Computed values

## Cu₃BaSi in R3m
r2SCAN results
density of states within about 0.2 eV of the Fermi level: 0.287 states/eV per atom

## Bi₇AlGa₆ in R3m
r2SCAN results
remark: metallic, and in good metals electrons carry most of the heat; the lattice part leaves out scattering by electrons, so may be too high
lowest optical phonon at the zone centre (negative if imaginary): 19.40 cm⁻¹
lattice thermal conductivity along the c axis at 300 K: 13.58 W/(m K)

## InCuSr₂O₃Te in P4/nmm
HISS+SOC results
calculated band gap: 1.37 eV

## Al₄AsSb₃ in P4̄m2
PBEsol results
bulk modulus: 58 GPa

## B20 NiSi
AM05 results
volume: 11.1 Å³ per atom
measured: NiSi (Pnma): volume = 12.10 Å³/atom (diffraction)

## Mo₂LaB₂N in I4/mmm
r2SCAN results
formation energy: -0.58 eV per atom

## Mg4IrCu in I422
vdW-DF-cx results
volume: 18.1 Å³ per atom

## Mo2WTiSi4 in Pmm2
BEEF-vdW results
volume: 14.8 Å³ per atom

## Sc₂Mg₂N₂SO in I4/mmm
r2SCAN+D3(BJ)-ATM results
mean electron effective mass: 0.32 electron masses

## InZnTlCl₆ in P312
HSE06 results
density: 3.717 g/cm³
mean distance to the nearest neighbour: 2.575 Å
lattice constant a: 6.519 Å
lattice constant c: 7.250 Å
mean distance from the Zn site to its 6 nearest neighbours: 2.482 Å

## TiVMoCu in F-43m
SG4 results
elastic Debye temperature: 379.6 K

## YZnGa in P63mc, at 4 GPa
HISS results
density of states within about 0.2 eV of the Fermi level: 0.098 states/eV per atom